r2SCAN+rVV10 run on orthorhombic yttrium scandium indium nitride (YScInN₃) (space group Imm2) finished: volume = 13 Å^3/atom
SevenNet-0 (machine-learned potential) run on wurtzite ZnS (space group P6₃mc), started as wurtzite finished: volume = 20 Å^3/atom [lab value: volume = 19.81 Å³/atom (diffraction)]
DFT-PBEsol run on orthorhombic intermetallic LaZn₂Pt₃ (space group Cmmm) finished: volume = 18 Å^3/atom
PET-OMat-S (machine-learned potential) run on cubic Si₅C₃ (space group P-43m), +1.5% biaxial strain in the (001) plane finished: volume = 13 Å^3/atom
PET-MAD-S 1.6 (machine-learned potential) run on rhombohedral Cs₂FCl (space group R-3m) finished: volume = 34 Å^3/atom
PET-OMat-S (machine-learned potential) run on 10H-SiC (space group P3m1), -2.4% uniaxial strain along [0001] finished: volume = 10 Å^3/atom [lab value: unstrained SiC (P3m1): volume = 10.34 Å³/atom (diffraction)]
DFT-PBE run on hexagonal tin germanide (SnGe₂) (space group P-6m2), -1% biaxial strain in the (0001) plane finished: volume = 27 Å^3/atom
DFT (LDA) run on cubic LaAlO₃, at 12 GPa finished: volume = 10 Å^3/atom [lab value: LaAlO3 (Pm-3m) at ambient pressure: volume = 11.11 Å³/atom (diffraction)]
PET-OMat-S (machine-learned potential) run on berthierite (FeSb2S4) (space group Pnma), -0.8% uniaxial strain along [100] finished: volume = 20 Å^3/atom [lab value: unstrained FeSb2S4 (Pnma): volume = 21.77 Å³/atom (diffraction)]
SevenNet-l3i5 (machine-learned potential) run on rhombohedral chromium fluoride (CrF₃) (space group R-3c) finished: volume = 13 Å^3/atom
PET-OMat-S (machine-learned potential) run on W2IrAg (space group Pmm2) finished: volume = 16 Å^3/atom
DFT-PBEsol run on monoclinic chromium ruthenium arsenide (Cr₃RuAs₄) (space group P2/m) finished: volume = 16 Å^3/atom
PET-OMAD-S (machine-learned potential) run on D022 TiAl₃ finished: volume = 16 Å^3/atom
rigid-ion Morse (force field) run on trigonal magnesium zinc oxide (MgZnO₂) (space group P3m1), +3% biaxial strain in the (0001) plane (remark: doubtful: it relaxed to a cell whose proportions differ from the given one's by over 8%) finished: volume = 11 Å^3/atom
GFN1-xTB (tight binding) run on trigonal SnSiGe₂ (space group P3m1) finished: volume = 26 Å^3/atom
DFT-r2SCAN run on L12 Fe3Pd (space group Pm-3m) finished: volume = 13 Å^3/atom [lab value: volume = 13.91 Å³/atom (diffraction)]
PET-MAD-S 1.6 (machine-learned potential) run on FeB-type TiSi (space group Pnma), -1.5% uniaxial strain along [100] finished: volume = 15 Å^3/atom
WC run on rhombohedral intermetallic NbMo (space group R-3m) finished: volume = 17 Å^3/atom
DFT-PBEsol run on elpasolite Cs₂AgInCl₆, +1% uniaxial strain along [111] finished: volume = 28 Å^3/atom [lab value: unstrained Cs2AgInCl6 (Fm-3m): volume = 28.68 Å³/atom (213 K, diffraction)]
DFT-PBEsol run on trigonal HfZrTi₂Nb₂N₆ (space group P3m1), -2.4% biaxial strain in the (0001) plane finished: volume = 10 Å^3/atom
GFN1-xTB (tight binding) run on hcp Pd (space group P6₃/mmc), at 6 GPa finished: volume = 15 Å^3/atom [lab value: Pd (Fm-3m) at ambient pressure: volume = 14.75 Å³/atom (diffraction)]
PBE+U run on triclinic lithium manganese nickel oxide (Li₃Mn₂Ni₂O₈) (space group P-1) finished: volume = 9 Å^3/atom
DFT-PBEsol run on monoclinic cobalt platinum nickel silicide (CoPtNi₂Si₄) (space group Pm), +1.2% biaxial strain in the (001) plane finished: volume = 13 Å^3/atom
PBE+D3 run on hexagonal silver lanthanum oxide (AgLaO₂) (space group P6₃/mmc) finished: volume = 20 Å^3/atom
DFT-r2SCAN run on SnZr2CGe2 (space group I-4m2), -4.5% biaxial strain in the (001) plane finished: volume = 23 Å^3/atom
MACE-MPA-0 (machine-learned potential) run on rhombohedral K₃CO₃F (space group R-3c) finished: volume = 17 Å^3/atom [lab value: volume = 16.27 Å³/atom (diffraction)]
DFT-PBEsol run on GaAl2N3 (space group Cmc21) finished: volume = 11 Å^3/atom
PBE+U run on Mn5Tl3O14 (space group P31m) finished: volume = 15 Å^3/atom
SevenNet-0 (machine-learned potential) run on ilmenite-type MgMnO₃ (remark: not the ground state) finished: volume = 10 Å^3/atom
RPBE run on monoclinic InAlGa₂N₃P (space group Pm), -2% biaxial strain in the (001) plane finished: volume = 15 Å^3/atom
CHGNet 0.3.0 (machine-learned potential) run on CsAgF3 (space group I4/mcm), +1.6% biaxial strain in the (001) plane finished: volume = 20 Å^3/atom [lab value: unstrained CsAgF3 (I4/mcm): volume = 17.94 Å³/atom (diffraction)]
DFT-r2SCAN run on orthorhombic cesium zinc bromide (Cs₂ZnBr₄) (space group Pnma), +0.5% uniaxial strain along [010] finished: volume = 39 Å^3/atom [lab value: unstrained Cs2ZnBr4 (Pnma): volume = 38.24 Å³/atom (diffraction)]